In₄CN₃ (Pm3̄m, #221), neutral vacancy on the C sublattice, pure-element reservoirs, 32-atom supercell by SevenNet-l3i5 (machine-learned potential) -> formation energy E_f -3.16 eV
hafnium tungsten vanadium carbide (HfWVC₃) (P3m1, #156), (112̄0)-oriented surface, 6.3 Å thick film by GGA-PBE -> mean density of states in a window of roughly ±0.2 eV centred on EF 0.570 states/eV per atom
Sn4Ge2Se3Te3 (Pm), Sb substituting for Te (site 1 of 3), 1 in 6 by r²SCAN -> substitutional energy 0.61 eV
Sn5S2Se3 (C2/m), As substituting for S, 1 in 6 by r²SCAN+rVV10 -> theoretical HOMO-LUMO gap 0.000 eV
double perovskite Ba₂LiOsO₆ by GGA-PBEsol -> unit-cell parameter a 8.049 Å, ρ_calc 7.233 g/cm3, mean NN distance 2.105 Å, shortest nearest-neighbor distance 1.889 Å [measured: a = 8.079 Å (10 K, time-of-flight neutron powder diffraction)]
Sn₂Si₄C₃Ge₃ (P3m1, #156), neutral antisite Sn on the Si sublattice (site 1 of 4), pure-element reservoirs, 36-atom supercell by PET-OMat-S (machine-learned potential) -> formation energy E_f 0.95 eV
rock-salt CaTe (Fm-3m), (110) surface, 20.0 Å film by r²SCAN (remark: doubtful: it includes the strain energy of another functional's geometry) -> γ_surf 0.69 J m-2
HfZrCN (R3m, #160) by SevenNet-0 (machine-learned potential) -> mean atomic volume 12.5 A^3/atom
ordered Zr₀.₂₅Ti₀.₇₅O₂ (C222, #21), neutral vacancy on the Ti sublattice (site 2 of 2), 36-atom supercell by GGA-PBE (remark: doubtful: the run may have ended in a false, metastable or unconverged electronic or spin state) -> total spin moment ms of the cell 2 Bohr magnetons, maximum local spin moment 0.877 Bohr magnetons
ScZr₂CN₂ (P3m1, #156), Nb substituting for Zr (next to 3 C and 3 N), Nb doping level: 25% by DFT-LDA -> mean density of states in a window of roughly ±0.4 eV centred on EF 0.244 states/eV per atom
ZnIn2S4 (P63mc), sheet, 2 layers by PBEsol0 (remark: doubtful) -> vacuum work function 7.39 eV
lanthanum nickel zinc silicide (LaNiZnSi) (Cmmm, #65), (100)-oriented surface, 6.2 Å thick film by GGA-PBE -> γ_surf 1.13 J m-2
altaite (lead(II) telluride) by rev-vdW-DF2 -> mean atomic volume 34.6 A^3/atom [measured: volume 29.18 Å³/atom (diffraction)]
TiSnGe4O12 (C2) by r²SCAN -> E_form -2.04 eV per atom
α-Sn (Fd-3m), Ge substituting for Sn, 1 in 32 by GGA-PBEsol (remark: doubtful) -> substitutional energy 0.15 eV
lithium aluminum gallium oxide (Li₃Al₂GaO₆) (C2/m, #12), (010)-oriented surface, 8.5 Å thick film by r²SCAN -> γ_surf 2.17 J m-2